First-principles data

We ran r2SCAN meta-GGA on Co₃Mn₂VAs₃ in C222₁, no. 20 and found that its formation energy is -0.35 eV atom⁻¹.

We ran DFT (PBE) on CaIr in Pm-3m and found that its formation energy is -0.01 eV atom⁻¹.

When monoclinic silicon arsenide is calculated with r²SCAN+rVV10, the formation energy is -0.11 eV atom⁻¹.

We ran HSE06 hybrid DFT on LuLiOF₂ in Cmcm, no. 63 and found that its formation energy is -3.55 eV atom⁻¹.

We ran r2SCAN meta-GGA on ZnLa in Cmcm, no. 63 and found that its formation energy is -0.29 eV atom⁻¹. In experiments on ZnLa (Pm-3m), the formation enthalpy is -60 kJ/mol (give or take 0.053, at 298 K, by solution calorimetry in tin).

When GaCrVF6 in R3 is calculated with r²SCAN+U, the formation energy is -2.68 eV atom⁻¹.

When Ag₂RaS₂ in I4/mmm, no. 139 is calculated with HSEsol, the formation energy is -0.97 eV atom⁻¹.

We ran r²SCAN+rVV10 on CdAlCl4 in P-3 and found that its formation energy is -1.58 eV atom⁻¹.